Simulation summary

| Compound | Space group | Case | Theory | Remark | Result | experiment |
|---|---|---|---|---|---|---|
| La4SbTe7 | P-4m2 | - | rev-vdW-DF2 | doubtful | density of states within about 0.4 eV of the Fermi energy 0.212 states/eV per atom | - |
| Mn3Sn | P63/mmc, No. 194 | - | r²SCAN | - | density of states within about 0.4 eV of the Fermi energy 0.743 states/eV per atom; spin polarization P close to the Fermi level -48.41 %; max. atomic spin moment m_s 3.849 μB | ordered moment = 3 μB (for Mn, by neutron diffraction) |
| Pb3SnSSe3 | P1, No. 1 | neutral S on the Pb site (site 2 of 3), supercell size: 32 atoms, reference: pure elements | PBEsol | - | formation energy E_f 2.17 eV | - |
| Al2NP | Pmc21, No. 26 | - | HSE06 | - | volume per atom 14.7 A^3/atom | - |
| BaEuCu2Ga4 | Amm2 | - | PBEsol | - | bulk modulus B 57 GPa | - |
| MgLu2TiO6 | P21/c, No. 14 | substitutional Bi on the Ti site, 1 of 4 replaced | HSEsol | - | calculated maximum bandgap in the neighbourhood of the Fermi energy 2.505 eV; calculated energy separation between the highest filled and lowest empty states 1.210 eV; total spin magnetic moment of the cell 1 μB; max. atomic spin moment m_s 0.187 μB | - |
| ZrCo2P2 | P-3m1 | - | SevenNet-l3i5 (machine-learned potential) | without LO-TO splitting | highest phonon wavenumber at q = 0 (without LO–TO splitting) 386 cm-1 | - |
| Ca2VIr3 | P63/mmc, No. 194 | substitutional Mo on the vanadium site, 1 of 6 replaced | HISS | - | density of states within about 0.4 eV of the Fermi energy 0.443 states/eV per atom | - |